Simulation summary

## B2 RuAl (Pm-3m)
r2SCAN results
remark: doubtful
mean Fermi velocity: 5.746 10⁵ m/s

## Ti<sub>2</sub>RuAl<sub>5</sub> (P4/mmm)
MACE-MPA-0 (machine-learned potential) results
lowest optical phonon at the zone centre (negative if imaginary): -37.52 cm⁻¹

## TiH2 (P42/mnm)
rev-vdW-DF2 results
volume: 8.1 Å³ per atom
measured: TiH2 (Fm-3m): volume 7.25 Å³/atom (diffraction)

## cubic niobium monocarbide, (111) biaxial strain, ε = -0.8%
AM05 results
volume: 11.0 Å³ per atom
measured: unstrained NbC (Fm-3m): volume 11.16 Å³/atom (diffraction)